Simulation summary

crystal & symmetry & case & expt. & theory & remark & result \\
\hline
CrGaB2O6 & R-3 & +2.25% strain applied along the [0001] axis & - & rSCAN & doubtful & harmonic average of the effective mass of holes over crystal directions 3.372 m₀ \\
Ba5Ga5Cd & P-6m2 & - & - & PET-OMAD-S (machine-learned potential) & without LO-TO splitting & highest-frequency Γ mode without LO–TO splitting 185 1/cm \\
HfMn2Ni9 & P4/mmm & +1.5% strain applied along the [100] axis & - & DFT-r2SCAN & - & net magnetization 0.94 μ_B/atom \\
simple hexagonal Si & P6/mmm & initially P6/mmm & Si (diamond cubic, Fd-3m): band gap = 1.1 eV & HSE12 & - & calculated band gap Eg 0.00 eV \\
MnFe3 & R-3m & - & - & PET-OMat-S (machine-learned potential) & - & lowest optical phonon frequency at Γ (imaginary shown as negative) 153.1 1/cm \\
6R-TaSe2 & - & external pressure of 1.5 GPa & TaSe2 (2H, P63/mmc) at ambient pressure: density = 8.669 g/cm³; TaSe2 (6R, R3m) at ambient pressure: a = 3.455 Å & r2SCAN+D3(BJ) & - & lattice constant a 3.447 angstrom; cell parameter along the c axis 37.05 angstrom; ρ 8.857 g/cm³; average nearest-neighbor distance 2.582 angstrom; distance from selenium to the closest atom in its first coordination shell 2.579 angstrom; largest Se–ligand distance in the first coordination shell 2.587 angstrom \\
Mg3RuPd2InGe2 & Amm2 & - & - & DFT-PBEsol & - & formation enthalpy -0.44 eV per atom \\
TaCo2 & Fd-3m & -3% strain applied along the [111] axis & - & DFT-HSE06 & - & net magnetization 1.41 μ_B/atom \\
ScInTe2 & R-3m & - & - & MACE-MPA-0 (machine-learned potential) & - & shear modulus (VRH average) 19.23 GPa; VRH Young's modulus 46.84 GPa; C11 54.38 GPa; C12 8.65 GPa; C13 17.25 GPa; C33 54.90 GPa \\
Cu2Ga2STe3 & Pc & P1 configuration, 42% heteroatomic pairs & - & DFT-HSE06 & - & ρ 5.622 g/cm³; average nearest-neighbor distance 2.458 angstrom; lattice constant a 7.185 angstrom; b-axis length 8.335 angstrom; cell parameter along the c axis 7.092 angstrom; conventional unit-cell parameter β 108.6 ° \\
scheelite-type LuVO4 & - & biaxially strained by -0.8% in the (001) plane & unstrained LuVO4 (I41/amd): volume = 12.80 Å³/atom (298 K, diffraction) & DFT-PBEsol & - & volume per atom 11.1 Å3/atom \\
V2FeIr9 & P4/mmm & - & - & DFT-HSE06 & not the ground state & net magnetization 0.37 μ_B/atom \\
Sn4S4SeTe3 & P3m1 & biaxially strained by +1% in the (0001) plane & - & r2SCAN+D3(BJ) & - & (0001) out-of-plane strain -0.933 % \\
ZnSe & P63mc & -2.4% strain applied along the [11-20] axis & unstrained ZnSe (F-43m): volume = 22.76 Å³/atom (diffraction) & DFT-r2SCAN & - & volume per atom 22.5 Å3/atom \\
MnPdSeS3 & Cm & - & - & r2SCAN+rVV10 & - & net magnetization 0.48 μ_B/atom \\
Hf2NbS3Te3 & P3m1 & - & - & DFT-r2SCAN & - & near-Fermi-level density of states (DOS, window half-width ≈ 0.2 eV) 0.464 states/eV per atom \\